tetragonal dimolybdenum nitride in I4<sub>1</sub>/amd
functional: LAK
volume: 12.3 Å³ per atom
observed: volume 11.76 Å³/atom (diffraction)

tetragonal barium manganese arsenide in I4/mmm
functional: HSEsol
volume: 23.2 Å³ per atom

rock-salt CrN in Fm-3m
functional: revPBE+D3
spin moment of Cr: 2.02 μB
observed: ordered moment 2.4 μB (for Cr, in the orthorhombic phase below the Néel point, by neutron diffraction)

orthorhombic yttrium orthoaluminate in Pnma
functional: vdW-DF3-opt2
isotropic shear modulus: 118 GPa
isotropic Young's modulus: 297 GPa
isotropic Poisson's ratio: 0.254
elastic constant C11: 304 GPa
elastic constant C12: 129 GPa
elastic constant C13: 135 GPa

tetragonal ZnNd<sub>2</sub>BaO<sub>5</sub> in I4/mcm
functional: DFT-PBE
volume: 15.1 Å³ per atom
observed: volume 14.72 Å³/atom (diffraction)

CsCl-type cobalt aluminide
functional: rev-vdW-DF2
lattice constant a: 2.837 Å
observed: a = 2.86 Å (CsCl type)

MnPd in Pm-3m
functional: DFT-PBEsol
energy of formation: -0.20 eV per atom

stannite CZGSe
functional: OFR2
energy of formation: -0.38 eV per atom

cubic SnPtHf in F-43m
functional: revPBE
volume: 22.0 Å³ per atom
observed: volume 20.94 Å³/atom (diffraction)

chalcopyrite copper indium sulfide, structure relaxed at the r²SCAN level
functional: B3LYP
computed band gap: 1.45 eV
observed: band gap 1.5 eV (tetragonal, direct)

Sr-åkermanite (strontium magnesium disilicate)
functional: rev-vdW-DF2
volume: 13.9 Å³ per atom
observed: volume 13.81 Å³/atom (293 K, diffraction)

perovskite gadolinium scandate
functional: DFT-r2SCAN
cohesive energy: 7.10 eV per atom